gamma-Ni
functional: LDA
theoretical VBM–CBM gap: 0.00 eV
measured: band gap = 0 eV (a metal, no gap)

rhombohedral BiLaMg2O6 [R3, #146], R3 ordering, 62% unlike pairs
functional: HSE06
theoretical VBM–CBM gap: 1.64 eV

TiPt2Al [P4/mmm]
functional: HISS
theoretical VBM–CBM gap: 0.00 eV

chalcopyrite AgAlS2 [I-42d]
functional: B1WC
theoretical VBM–CBM gap: 3.02 eV
measured: band gap = 3.13 eV (single crystal, room-temperature gap)

triclinic Ca4Cu4SSe4Te [P-1, #2]
functional: HSE06
theoretical VBM–CBM gap: 1.76 eV

Mg3WAu12 [P4/mmm]
functional: TPSS
theoretical VBM–CBM gap: 0.00 eV

Mn4Pd5 [I4/mmm], on the lattice of Mn4Co5
functional: HSE06
theoretical VBM–CBM gap: 0.00 eV

orthorhombic Al2CoO8Te [Cmmm, #65]
functional: PBEsol+SOC
theoretical VBM–CBM gap: 0.00 eV

hexagonal AgCuGa2O4 [P-6m2, #187]
functional: GW (G₀W₀@PBE)
theoretical VBM–CBM gap: 1.17 eV

tetragonal Bi5Ca2In [I4/mmm, #139]
functional: vdW-DF2
theoretical VBM–CBM gap: 0.00 eV

monoclinic AlIn5P4Sb2 [Cm, #8], -1% [010] uniaxial strain
functional: vdW-DF-C09
theoretical VBM–CBM gap: 0.00 eV

orthorhombic O [Cmcm, #63]
functional: HSE06+D3(BJ)
theoretical VBM–CBM gap: 1.94 eV

monoclinic C6H4N2Se [P21/c, #14], 3 GPa
functional: r2SCAN+D3(BJ)
theoretical VBM–CBM gap: 3.26 eV

rhombohedral C2HfSi [R3m, #160]
functional: r²SCAN
theoretical VBM–CBM gap: 1.01 eV

monoclinic Al5InPt4 [Cm, #8]
functional: HSE06
theoretical VBM–CBM gap: 0.00 eV

rhombohedral S2Zr [R-3m, #166]
functional: PBEsol0
theoretical VBM–CBM gap: 2.21 eV
measured: S2Zr (1T, P-3m1): band gap = 1.68 eV

tetragonal AgCo4Sn5 [P4/mmm, #123]
functional: rev-vdW-DF2
theoretical VBM–CBM gap: 0.00 eV

monoclinic C2Cl6Zn [P21/c, #14], 2 GPa
functional: LDA
theoretical VBM–CBM gap: 3.35 eV

Pt2Si3 [P-3m1]
functional: SCAN
theoretical VBM–CBM gap: 0.00 eV

Pd6SbTe2 [I4mm], +1% biaxial strain in the (001) plane, other dimensions held
functional: HSE06
theoretical VBM–CBM gap: 0.00 eV

tetragonal NiO2Rb3 [P42/mnm, #136], +2.25% [110] uniaxial strain
functional: PBEsol
theoretical VBM–CBM gap: 0.00 eV

tetragonal CSe2 [P42/mnm, #136], 0.5 GPa
functional: HSE06+D3
theoretical VBM–CBM gap: 2.97 eV

monoclinic Bi2KNbO6 [C2/m, #12]
functional: TASK
theoretical VBM–CBM gap: 3.85 eV

hexagonal ISbSe [P63mc, #186]
functional: LDA
theoretical VBM–CBM gap: 1.09 eV
measured: ISbSe (Pnma): optical gap = 1.66 eV (single crystal, 300 K, optical transmission)

tetragonal Pb2SSe [P4/mmm, #123], under biaxial strain of +1.5% in the (001) plane, other dimensions fixed
functional: PBEsol
theoretical VBM–CBM gap: 0.19 eV
measured: unstrained PbS0.5Se0.5 (alloy, Fm-3m): band gap = 0.33 eV (300 K)

rhombohedral As3B5PSb [R3m, #160]
functional: HSE06
theoretical VBM–CBM gap: 1.11 eV

tetragonal CdCu4Ni [P4/mmm, #123], at the lattice parameters of Pt4NiCd
functional: PBEsol
theoretical VBM–CBM gap: 0.00 eV

cubic PtRuSc2 [Fm-3m, #225]
functional: PBEsol+DMFT
theoretical VBM–CBM gap: 0.00 eV

tetragonal AlB4N5 [I-4, #82], -3% [001] uniaxial strain
functional: DD-r2SCANH
theoretical VBM–CBM gap: 5.84 eV

orthorhombic PbSeTe3Zn3 [Amm2, #38]
functional: B1WC
theoretical VBM–CBM gap: 1.74 eV

LaAlTiO5 [C2/c], +1.5% biaxial strain in the (001) plane
functional: HSE06
theoretical VBM–CBM gap: 5.27 eV

InS [Pnnm], +3% uniaxial strain along [100], other dimensions held
functional: TASK
theoretical VBM–CBM gap: 2.74 eV
measured: unstrained InS (β, orthorhombic, Pnnm): band gap = 2.07 eV (indirect)